* CoF2 in P42/mnm, under -1.6% of biaxial strain in the (001) plane: PW91 largest spin moment on one atom 2.691 μB [experiment: unstrained CoF2 (rutile, P42/mnm): ordered moment 2.57 μB (powder, for Co, neutron diffraction)]
* cobalt(II,III) oxide in Fd3̄m: DFT (PBE) largest spin moment on one atom 2.239 μB [experiment: ordered moment 3.4 μB (spinel, for Co, neutron diffraction)]